Computed values

Compound & Symmetry & Case & Method & Result & expt. \\
\hline
SrBi$_2$O$_6$ & P-31m & - & optB86b-vdW & length of lattice vector a 5.617 angstrom; cell parameter along the c axis 5.326 angstrom & a = 5.541, c = 5.34 Å (diffraction) \\
CsCl-type CsI & - & - & AM05 & zone-center transverse-optic mode frequency ω$_{TO}$ 46.2 cm⁻¹ & zone-centre TO phonon 62 cm⁻¹ (infrared reflectivity oscillator fit) \\
TiCoSn & F-43m & - & rVV10 & net magnetization 0.26 μ_B/atom & saturation moment per atom 0.119 μB (C1_b half-Heusler) \\
layered LiVO$_2$ & R-3m & - & r²SCAN+D4 & μ$_{spin}$(V) 1.40 μ_B & - \\
Lu$_5$Sn$_3$ & P6$_3$/mcm & - & vdW-DF2 & formation energy from the elements -0.46 eV per atom & - \\
rock-salt KF & - & - & PET-OMat, harmonic, on a structure that the potential relaxed and DFT didn't & zone-center transverse-optic mode frequency ω$_{TO}$ 169 cm⁻¹ & zone-centre TO phonon 190 cm⁻¹ (cubic) \\
C15 HoRh$_2$ & - & on the r2SCAN structure & RPA & formation energy from the elements -0.75 eV per atom & - \\
AgAlTe2 & I-42d & - & r2SCAN & formation energy from the elements -0.43 eV per atom & - \\
eta-Ti$_4$Ni$_2$O & - & - & HSE06+D3 & rigidity modulus μ of the isotropic aggregate 124 GPa; E (polycrystalline average) 310 GPa; aggregate Poisson's ratio 0.251; C$_{11}$ 363 GPa; C$_{12}$ 129 GPa; C$_{13}$ 129 GPa & Ti4Ni2O (phase not stated): Young's modulus 261.9 GPa (reaction phase in brazed joint, nanoindentation) \\
LuMnO3 & P63cm & - & BLYP & length of lattice vector a 6.117 angstrom; cell parameter along the c axis 11.559 angstrom & a = 6.042, c = 11.37 Å (hexagonal, LuMnO3 type, 298 K, cooled from 1100 °C, X-ray diffraction) \\
SiP$_2$O$_7$ & Pa-3 & - & revTPSS & formation energy from the elements -2.30 eV per atom & - \\
SbSeI & Pnma & - & r²SCAN+D3 & formation energy from the elements -0.36 eV per atom & formation enthalpy -77.31 kJ/mol, or -0.2671 eV/atom (powder, 298 K, electromotive force) \\